HfTa$_5$N$_3$ (space group Cm, #8) by r2SCAN -> theoretical band gap 0.00 eV
Sr$_3$SnI$_2$ (space group Immm, #71) by HSE06 -> theoretical band gap 0.36 eV
HfNb4O8 (space group Cmce) by HSE06 -> theoretical band gap 1.47 eV
CaV2O6 (space group I4/mmm) by GW (G0W0 from r2SCAN) -> theoretical band gap 2.24 eV
cubic perovskite BZO by DD-r2SCANH with spin-orbit coupling -> theoretical band gap 5.57 eV; vs measured: band gap 4.74 eV (cubic perovskite, UV-visible transmittance)
Mn6TeO12 (space group R-3) by HSE06 -> theoretical band gap 3.30 eV
Li2VHO2 (space group P-3m1) by HSE06 -> theoretical band gap 2.52 eV
CsSbO(OH)$_4$ (space group P$\bar{1}$, #2) by HSE06 -> theoretical band gap 5.40 eV
(BF$_3$)$_3$(OF$_2$)$_2$ (space group C2, #5) by r2SCAN+rVV10 -> theoretical band gap 3.72 eV
CuBeAuSiTe₄ (space group #82) by HSE06+D3 -> theoretical band gap 1.34 eV
LaYSb2Te2 (space group P4mm) by r2SCAN+rVV10 -> theoretical band gap 0.00 eV
LaCdGaTiO6 (space group Pc) by r2SCANh -> theoretical band gap 4.51 eV
Cs$_2$SnTe$_3$ (space group Pbca, #61) by HSE06 -> theoretical band gap 1.47 eV
Be2PdSe2S (space group P-4m2) by HSE06 -> theoretical band gap 1.33 eV
TiPdPb (space group F$\bar{4}$3m, #216) by r2SCANh -> theoretical band gap 0.79 eV
KMoSbO$_5$ (space group P2$_1$/c, #14) by r2SCAN+rVV10 -> theoretical band gap 3.58 eV